First-principles data

RuCoNiSi6 (P3m1, No. 156) by revPBE → theoretical band gap 0.00 eV
PbMgSSe (R3m, No. 160), pressurized to 6 GPa by DFT (PBE) → change in volume -11.48 %
AlB3N4 (Imm2, No. 44) by GFN1-xTB (tight binding) (remark: doubtful: it relaxed to a cell whose proportions differ from the given one's by over 8%) → volume 11.5 Å³/atom
GeSb (Fm-3m), +1% biaxial strain in the (001) plane by RPBE+SOC (remark: doubtful) → density of states at the Fermi level 0.553 states/eV per atom
HfV (P-6m2, No. 187), pressurized to 5 GPa by LDA (VWN) → magnetic moment 0.46 μB/atom
PbGe4Se5 (I4/mmm, No. 139) by DFT (PBEsol) → volume 23.2 Å³/atom
Ge3Sn (Fm-3m, No. 225) by PET-OMat-S (machine-learned potential) → formation energy 0.29 eV/atom
IrRh2Co3 (Cm, No. 8) by r2SCAN meta-GGA → density of states within about 0.2 eV of the Fermi level 0.938 states/eV per atom, spin polarisation near the Fermi level -20.24 %, largest spin moment on one atom 2.106 μB
WMoSe4, 2D slab, +0.75% in-plane uniaxial strain perpendicular to the shortest lattice vector by DFT (PBE) → electron affinity 3.82 eV
GaAl2P3 (P3m1) by PBEsol0 → theoretical smallest direct gap 3.459 eV
rhombohedral tungsten disulfide by r2SCAN+D3(BJ) → hole mass (harmonic mean over directions) 0.640 m_e [lab value: WS2 (single layer, P63/mmc): hole mass = 0.4 m_e (monolayer, film, 110 K, ARPES)]
TaTi3Si4 (Pmmm) by DFT (PBEsol) → longest distance from Si to its first shell of neighbours 2.892 Å
LAO (LaAlO3) (I4/mcm, No. 140) by SevenNet-0 (machine-learned potential) → energy relative to the Pm-3m structure -5.90 meV/atom
Sr2ZrTiO6 (Pmm2, No. 25) by DFT (PBEsol) → volume 13.1 Å³/atom
Ag4Cu3Al (Pmm2, No. 25), (100) in-plane biaxial strain of +1% by r2SCAN meta-GGA → longest distance from Ag to its first shell of neighbours 2.875 Å, strain normal to the (100) plane -1.092 %
CrMoO6, sheet by PET-MAD-S 1.6 (machine-learned potential) → lowest optical phonon at the zone centre (negative if imaginary) 78.15 cm⁻¹
ScCu2GaO4 (P-3m1), +3% biaxial strain in the (0001) plane, other dimensions held by DFT (PBEsol) → electron effective mass 0.45 m_e
sodium iodide (NaI) (P6_3/mmc, No. 194) by HSE06@PBE → theoretical band gap 4.48 eV [lab value: NaI (Fm-3m): band gap = 5.9 eV (300 K, Tl-activated scintillator)]
In3GaSe4 (Pm, No. 6), uniaxial strain ∥ [100]: -3.6% by PET-OMat-S+D3(BJ) (machine-learned potential) → volume 27.6 Å³/atom
ScGaO3 (R32, No. 155), (0001) in-plane biaxial strain of -1.2% by DFT (PBE) → strain normal to the (0001) plane 1.030 %
FeMoSi2 (P2_1, No. 4), (001) in-plane biaxial strain of -1% by MACE-MPA-0 (machine-learned potential) → energy relative to the unstrained cell 2.439 meV/atom, mean in-plane stress, positive in tension -3.027 GPa
MgZnO2 (P-4m2), -1% biaxial strain in the (001) plane by r2SCAN meta-GGA → energy relative to the unstrained cell 0.815 meV/atom, mean in-plane stress, positive in tension -1.045 GPa
Y4PO4Cl (C2/m, No. 12) by SevenNet-l3i5 (machine-learned potential) → shear modulus (Hill average) 25.09 GPa, Young's modulus (Hill average) 68.08 GPa
TiPS3, 2D slab by DFT-LDA (remark: doubtful) → magnetic moment 0.00 μB/atom
Zr4CP4 (I4/mmm, No. 139) by DFT-LDA → volume 23.1 Å³/atom
CdMg4S3Se2 (R3m, No. 160) by r2SCAN+D4 → volume 24.3 Å³/atom
GeSiO4 (Imm2, No. 44) by DFT (PBEsol) → volume 8.7 Å³/atom
WNb3C2N2 (Pm) by LAK → theoretical band gap 0.00 eV
MgZn2O3 (P3m1, No. 156), pressurized to 16 GPa by DFT (PBEsol) → volume 10.8 Å³/atom
Na3PS2Se2 (Cc, No. 9), Cc-ordered by DFT (PBEsol) (remark: doubtful: the cells may differ in a second way, such as a distortion that only some of them made, so their differences needn't come from the stated change) → lattice constant a 10.19 Å, lattice constant b 9.938 Å, lattice constant c 7.069 Å, β of the conventional cell 92.06 °
In6Al2P7As (P3m1, No. 156), using the Ga6Al2P7As cell parameters by DFT (PBEsol) → electron effective mass 0.35 m_e
Cd3ZnS4 (P-43m, No. 215) by DFT-LDA (remark: doubtful) → mean electronic relative permittivity 6.531